[PBE] Mg3ZnO4 (Imm2), +1% uniaxial strain along [100]: unit cell dimension a = 3.550 angstrom, b lattice parameter = 8.574 angstrom, cell parameter along the c axis = 6.036 angstrom, mass per unit volume = 3.657 g/cm^3, average nearest-neighbor distance ⟨d_NN⟩ = 2.027 angstrom, d_min(Mg–first shell) = 2.020 angstrom
[r2SCAN] Zr2Rh (I4/mcm): unit cell dimension a = 6.493 angstrom, cell parameter along the c axis = 5.652 angstrom, mass per unit volume = 7.955 g/cm^3, average nearest-neighbor distance ⟨d_NN⟩ = 2.802 angstrom, d_min(Rh–first shell) = 2.802 angstrom, maximum distance from Rh to its first-shell neighbors = 2.826 angstrom [experimental value: a = 6.496, c = 5.605 Å]